Calculated properties

MgSr2O2Br2 (space group I4/mmm)
functional: a learned potential, on a structure that the potential relaxed and DFT didn't
V_MLIP (MLIP-relaxed geometry, not DFT-relaxed): 19.35 A^3/atom
energy of formation ΔE_f from a machine-learned interatomic potential at the geometry optimized with that potential rather than DFT: -2.811 eV/atom
ΔE_MLIP vs. competing phases (MLIP-relaxed, not DFT-relaxed): 45 meV/atom

AlAu2Ti2 (space group I4/mmm)
functional: a learned potential, on a structure that the potential relaxed and DFT didn't
V_MLIP (MLIP-relaxed geometry, not DFT-relaxed): 16.38 A^3/atom
energy of formation ΔE_f from a machine-learned interatomic potential at the geometry optimized with that potential rather than DFT: -0.354 eV/atom
ΔE_MLIP vs. competing phases (MLIP-relaxed, not DFT-relaxed): 139 meV/atom

NaBa7Bi3Se3 (space group R3)
functional: a learned potential, on a structure that the potential relaxed and DFT didn't
V_MLIP (MLIP-relaxed geometry, not DFT-relaxed): 36.99 A^3/atom
energy of formation ΔE_f from a machine-learned interatomic potential at the geometry optimized with that potential rather than DFT: -1.515 eV/atom
ΔE_MLIP vs. competing phases (MLIP-relaxed, not DFT-relaxed): 104 meV/atom

Zn16Cd15LaNTe31 (space group Cm)
functional: a learned potential, on a structure that the potential relaxed and DFT didn't
V_MLIP (MLIP-relaxed geometry, not DFT-relaxed): 30.48 A^3/atom
energy of formation ΔE_f from a machine-learned interatomic potential at the geometry optimized with that potential rather than DFT: -0.555 eV/atom
ΔE_MLIP vs. competing phases (MLIP-relaxed, not DFT-relaxed): 38 meV/atom

In7Rh15PrLa16C (space group Cm)
functional: a learned potential, on a structure that the potential relaxed and DFT didn't
V_MLIP (MLIP-relaxed geometry, not DFT-relaxed): 23.01 A^3/atom
energy of formation ΔE_f from a machine-learned interatomic potential at the geometry optimized with that potential rather than DFT: -0.647 eV/atom
ΔE_MLIP vs. competing phases (MLIP-relaxed, not DFT-relaxed): 74 meV/atom

Ru10BaO24 (space group P2/m)
functional: a learned potential, on a structure that the potential relaxed and DFT didn't
V_MLIP (MLIP-relaxed geometry, not DFT-relaxed): 12.60 A^3/atom
energy of formation ΔE_f from a machine-learned interatomic potential at the geometry optimized with that potential rather than DFT: -1.001 eV/atom
ΔE_MLIP vs. competing phases (MLIP-relaxed, not DFT-relaxed): 137 meV/atom

La2Zn3C6N12 (space group P6/mcc)
functional: a learned potential, on a structure that the potential relaxed and DFT didn't
V_MLIP (MLIP-relaxed geometry, not DFT-relaxed): 26.18 A^3/atom
energy of formation ΔE_f from a machine-learned interatomic potential at the geometry optimized with that potential rather than DFT: -0.280 eV/atom
ΔE_MLIP vs. competing phases (MLIP-relaxed, not DFT-relaxed): 150 meV/atom

RuSc4Cl6 (space group Pbam)
functional: a learned potential, on a structure that the potential relaxed and DFT didn't
V_MLIP (MLIP-relaxed geometry, not DFT-relaxed): 24.79 A^3/atom
energy of formation ΔE_f from a machine-learned interatomic potential at the geometry optimized with that potential rather than DFT: -1.866 eV/atom
ΔE_MLIP vs. competing phases (MLIP-relaxed, not DFT-relaxed): 54 meV/atom

Bi4GaW4Ta9Cs (space group Pmmm)
functional: a learned potential, on a structure that the potential relaxed and DFT didn't
V_MLIP (MLIP-relaxed geometry, not DFT-relaxed): 22.33 A^3/atom
energy of formation ΔE_f from a machine-learned interatomic potential at the geometry optimized with that potential rather than DFT: -0.039 eV/atom
ΔE_MLIP vs. competing phases (MLIP-relaxed, not DFT-relaxed): 122 meV/atom

Ti2PbN (space group P-3m1)
functional: a learned potential, on a structure that the potential relaxed and DFT didn't
V_MLIP (MLIP-relaxed geometry, not DFT-relaxed): 16.17 A^3/atom
energy of formation ΔE_f from a machine-learned interatomic potential at the geometry optimized with that potential rather than DFT: -0.904 eV/atom
ΔE_MLIP vs. competing phases (MLIP-relaxed, not DFT-relaxed): 96 meV/atom

Li2SrBr4 (space group P4122)
functional: a learned potential, on a structure that the potential relaxed and DFT didn't
V_MLIP (MLIP-relaxed geometry, not DFT-relaxed): 28.10 A^3/atom
energy of formation ΔE_f from a machine-learned interatomic potential at the geometry optimized with that potential rather than DFT: -2.038 eV/atom
ΔE_MLIP vs. competing phases (MLIP-relaxed, not DFT-relaxed): 43 meV/atom

Mo3Na3Sb2As (space group P2_1/m)
functional: a learned potential, on a structure that the potential relaxed and DFT didn't
V_MLIP (MLIP-relaxed geometry, not DFT-relaxed): 25.46 A^3/atom
energy of formation ΔE_f from a machine-learned interatomic potential at the geometry optimized with that potential rather than DFT: -0.203 eV/atom
ΔE_MLIP vs. competing phases (MLIP-relaxed, not DFT-relaxed): 129 meV/atom

NaMoAs (space group P21/m)
functional: a learned potential, on a structure that the potential relaxed and DFT didn't
V_MLIP (MLIP-relaxed geometry, not DFT-relaxed): 20.47 A^3/atom
energy of formation ΔE_f from a machine-learned interatomic potential at the geometry optimized with that potential rather than DFT: -0.325 eV/atom
ΔE_MLIP vs. competing phases (MLIP-relaxed, not DFT-relaxed): 61 meV/atom

VSnB2O6 (space group R-3)
functional: a learned potential, on a structure that the potential relaxed and DFT didn't
V_MLIP (MLIP-relaxed geometry, not DFT-relaxed): 9.69 A^3/atom
energy of formation ΔE_f from a machine-learned interatomic potential at the geometry optimized with that potential rather than DFT: -2.429 eV/atom
ΔE_MLIP vs. competing phases (MLIP-relaxed, not DFT-relaxed): 40 meV/atom

Al6Co3FeNa2Si2 (space group P4mm)
functional: a learned potential, on a structure that the potential relaxed and DFT didn't
V_MLIP (MLIP-relaxed geometry, not DFT-relaxed): 15.12 A^3/atom
energy of formation ΔE_f from a machine-learned interatomic potential at the geometry optimized with that potential rather than DFT: -0.285 eV/atom
ΔE_MLIP vs. competing phases (MLIP-relaxed, not DFT-relaxed): 101 meV/atom

Gd3As5O12 (space group I-43m)
functional: a learned potential, on a structure that the potential relaxed and DFT didn't
V_MLIP (MLIP-relaxed geometry, not DFT-relaxed): 14.61 A^3/atom
energy of formation ΔE_f from a machine-learned interatomic potential at the geometry optimized with that potential rather than DFT: -2.374 eV/atom
ΔE_MLIP vs. competing phases (MLIP-relaxed, not DFT-relaxed): 74 meV/atom

Ru4CsGe3 (space group P4/mmm)
functional: a learned potential, on a structure that the potential relaxed and DFT didn't
V_MLIP (MLIP-relaxed geometry, not DFT-relaxed): 21.25 A^3/atom
energy of formation ΔE_f from a machine-learned interatomic potential at the geometry optimized with that potential rather than DFT: 0.129 eV/atom
ΔE_MLIP vs. competing phases (MLIP-relaxed, not DFT-relaxed): 380 meV/atom

Zr7Y2P10 (space group C2/m)
functional: a learned potential, on a structure that the potential relaxed and DFT didn't
V_MLIP (MLIP-relaxed geometry, not DFT-relaxed): 19.71 A^3/atom
energy of formation ΔE_f from a machine-learned interatomic potential at the geometry optimized with that potential rather than DFT: -1.449 eV/atom
ΔE_MLIP vs. competing phases (MLIP-relaxed, not DFT-relaxed): 78 meV/atom

Li3BS3 (space group Pnma)
functional: a learned potential, on a structure that the potential relaxed and DFT didn't
V_MLIP (MLIP-relaxed geometry, not DFT-relaxed): 17.69 A^3/atom
energy of formation ΔE_f from a machine-learned interatomic potential at the geometry optimized with that potential rather than DFT: -1.197 eV/atom
ΔE_MLIP vs. competing phases (MLIP-relaxed, not DFT-relaxed): 27 meV/atom
lab value: volume = 18.05 Å³/atom (293 K, diffraction)

PdCu24Sr7O32 (space group Cmm2)
functional: a learned potential, on a structure that the potential relaxed and DFT didn't
V_MLIP (MLIP-relaxed geometry, not DFT-relaxed): 13.00 A^3/atom
energy of formation ΔE_f from a machine-learned interatomic potential at the geometry optimized with that potential rather than DFT: -1.237 eV/atom
ΔE_MLIP vs. competing phases (MLIP-relaxed, not DFT-relaxed): 55 meV/atom

HfSb2 (space group Cmcm)
functional: a learned potential, on a structure that the potential relaxed and DFT didn't
V_MLIP (MLIP-relaxed geometry, not DFT-relaxed): 25.49 A^3/atom
energy of formation ΔE_f from a machine-learned interatomic potential at the geometry optimized with that potential rather than DFT: -0.358 eV/atom
ΔE_MLIP vs. competing phases (MLIP-relaxed, not DFT-relaxed): 201 meV/atom
lab value: HfSb2 (Pnnm): volume = 24.00 Å³/atom (diffraction)

Zn2Ni6Tm3 (space group Im-3m)
functional: a learned potential, on a structure that the potential relaxed and DFT didn't
V_MLIP (MLIP-relaxed geometry, not DFT-relaxed): 15.37 A^3/atom
energy of formation ΔE_f from a machine-learned interatomic potential at the geometry optimized with that potential rather than DFT: -0.463 eV/atom
ΔE_MLIP vs. competing phases (MLIP-relaxed, not DFT-relaxed): -7 meV/atom

Sc2Ba2O5 (space group P2/c)
functional: a learned potential, on a structure that the potential relaxed and DFT didn't
V_MLIP (MLIP-relaxed geometry, not DFT-relaxed): 15.89 A^3/atom
energy of formation ΔE_f from a machine-learned interatomic potential at the geometry optimized with that potential rather than DFT: -3.484 eV/atom
ΔE_MLIP vs. competing phases (MLIP-relaxed, not DFT-relaxed): 64 meV/atom

TaBa3F11 (space group Cmc2_1)
functional: a learned potential, on a structure that the potential relaxed and DFT didn't
V_MLIP (MLIP-relaxed geometry, not DFT-relaxed): 15.22 A^3/atom
energy of formation ΔE_f from a machine-learned interatomic potential at the geometry optimized with that potential rather than DFT: -3.918 eV/atom
ΔE_MLIP vs. competing phases (MLIP-relaxed, not DFT-relaxed): 24 meV/atom